When Pt3Pb2TeS (R3m) (-0.75% biaxial strain in the (0001) plane) is calculated with GGA-PBEsol, the DOS near EF (about ±0.2 eV) is 0.294 states/eV per atom.
We ran revPBE on ordered Si1.5Ge1.5N4 (C2) (remark: doubtful: it includes the strain energy of another functional's geometry) and found that its formation energy from the elements is -0.25 eV/atom.
When NiPdFe2B2 (Cm) is calculated with PET-OMat-S (machine-learned potential), the formation energy from the elements is -0.14 eV/atom.
When TaScK4Cl12 (R-3m) is calculated with GGA-PBEsol, the ρ is 2.696 g cm⁻³, the mean nearest-neighbour (NN) spacing is 2.570 angstrom, the lattice parameter a is 7.008 angstrom, the unit-cell edge length c is 35.09 angstrom and the mean Sc-site bond distance (CN = 6) is 2.467 angstrom.
When a sheet of Bi3Tl2Pt4Cl3 is calculated with HSE06@PBE, the calculated VBM–CBM gap is 2.03 eV.
When Ba2Sc4HfZrO12 (Pm) (at 8 GPa) is calculated with GGA-PBEsol, the lattice parameter a is 5.325 angstrom, the unit-cell edge length b is 8.077 angstrom, the unit-cell edge length c is 5.577 angstrom, the ρ is 6.343 g cm⁻³, the mean nearest-neighbour (NN) spacing is 2.098 angstrom and the distance from barium to the closest atom in its first coordination shell is 2.458 angstrom.
When a sheet of MoS2 (-1.2% biaxial strain in its plane) is calculated with GGA-PBEsol, the mean nearest-neighbour (NN) spacing is 2.383 angstrom, the out-of-plane distance between the outermost atoms is 3.144 angstrom, the distance from sulfur to the closest atom in its first coordination shell is 2.383 angstrom and the maximum first-shell S–neighbour separation r_max is 2.383 angstrom.
When a sheet of cobalt(II) bromide (CoBr2) is calculated with PET-OMat-S (machine-learned potential) (remark: without LO-TO splitting), the ω_max(Γ) is 190 cm^-1.
When BST50 (BaSrTi2O6) (Amm2) is calculated with GGA-PBEsol, the ρ is 5.601 g cm⁻³, the mean nearest-neighbour (NN) spacing is 2.096 angstrom, the lattice parameter a is 7.540 angstrom, the unit-cell edge length b is 3.069 angstrom, the unit-cell edge length c is 10.68 angstrom and the mean Ti-site bond distance (CN = 6) is 1.994 angstrom.
When Zr2HfCo6Si6 (C2/m) (+0.75% uniaxial strain parallel to [100]) is calculated with GGA-PBE, the DOS near EF (about ±0.4 eV) is 0.585 states/eV per atom, the elastic strain energy is 0.597 meV/atom and the uniaxial tensile stress (negative in compression) is 1.970 GPa.
We ran PET-OMAD-S (machine-learned potential) on Sn2CGe (P3m1) and found that its elastic tensor component C44 is 32.47 GPa.
We ran vdW-DF-C09 on Zn2CdO3 (Cm) and found that its formation energy from the elements is -1.46 eV/atom.
When FeMgCaH6 (F-43m) (+1.5% isotropic strain within the (110) plane) is calculated with HSEsol, the calculated smallest valence-to-conduction band gap at the same k-point is 3.882 eV.
We ran HSE on a sheet of CdCaCl4 and found that its calculated smallest valence-to-conduction band gap at the same k-point is 5.555 eV.
We ran PET-MAD-S 1.6+D3(BJ) (machine-learned potential) on anatase-type zirconia and found that its cell volume per atom is 14.3 Å3/atom. Experiment gives ZrO2 (P21/c) a volume of 11.70 Å³/atom (diffraction).
We ran PET-OMAD-S (machine-learned potential) on Al2ScIn3N6 (Cm) and found that its Voigt–Reuss–Hill shear modulus is 61.32 GPa, its VRH Young's modulus is 161.9 GPa, its Voigt-Reuss-Hill Poisson ratio ν_VRH is 0.320, its vL (polycrystal) is 6.544 km s⁻¹, its isotropic aggregate VS is 3.364 km s⁻¹ and its θD^el is 471.4 K.
We ran DFT-LDA on AlInSc2N4 (P2/m) (-1.5% isotropic strain within the (001) plane) and found that its lattice parameter a is 5.228 angstrom, its unit-cell edge length b is 3.087 angstrom, its unit-cell edge length c is 5.454 angstrom, its ρ is 5.749 g cm⁻³, its mean nearest-neighbour (NN) spacing is 2.144 angstrom and its distance from aluminum to the closest atom in its first coordination shell is 2.095 angstrom.
We ran EAM (force field) on CuPdCo (P-3m1) and found that its cell volume per atom is 12.8 Å3/atom.
When orthorhombic perovskite scandium aluminate is calculated with MACE-MPA-0 (machine-learned potential), the cell volume per atom is 9.5 Å3/atom. As measured, it has a volume of 9.30 Å³/atom (293 K, diffraction).
We ran GGA-PBEsol on 2H-gallium arsenide (-0.8% uniaxial strain parallel to [1-100]) and found that its calculated smallest valence-to-conduction band gap at the same k-point is 0.366 eV. Experiment gives unstrained GaAs (F-43m) a band gap of 1.43 eV (bulk).
We ran PBE+D3 on rhombohedral SbI3 (R-3) (+3% biaxial strain in the (0001) plane, other dimensions held) and found that its elastic strain energy is 9.050 meV/atom and its mean biaxial stress (tension positive) is 1.092 GPa.
When Sc2CdO4 (Fd-3m) is calculated with RPBE (remark: doubtful), the direction-averaged hole mass mh (harmonic mean) is 0.926 m0.
When ordered Ga0.5Al0.5P (P3m1) (P3m1 configuration, 25% heteroatomic pairs) is calculated with r²SCAN, the cell volume per atom is 20.6 Å3/atom.
We ran PBE+D3(BJ) on Ga2In2Se3Te (P3m1) (+0.5% isotropic strain within the (0001) plane) and found that its lattice strain perpendicular to the (0001) planes is -0.287 %.